Calculated properties

Within MACE-MPA-0 (machine-learned potential), Na3BaSr2P3 in Amm2 is found to have a volume of 26.6 Å³ per atom.
Within PBEsol, LiIn in Pm-3m is found to have a volume of 18.5 Å³ per atom. When LiIn (Fd-3m) is measured, the volume is 19.53 Å³/atom (diffraction).
Sc2InAlN4 in C2/m was studied in PBE, where its volume equals 11.1 Å³ per atom.
SnSi$_{2}$O$_{6}$ in C2, monoclinic was studied in SevenNet-0 (machine-learned potential), where its volume equals 15.0 Å³ per atom.